First-principles data

Task: estimate the PET-OMat, harmonic, on a structure that the potential relaxed and DFT didn't result for CdTe (remark: without LO-TO splitting).
Answer: top optical phonon 130 cm⁻¹
Experimentally, it has a highest zone-centre phonon of 141 cm⁻¹ (Raman scattering).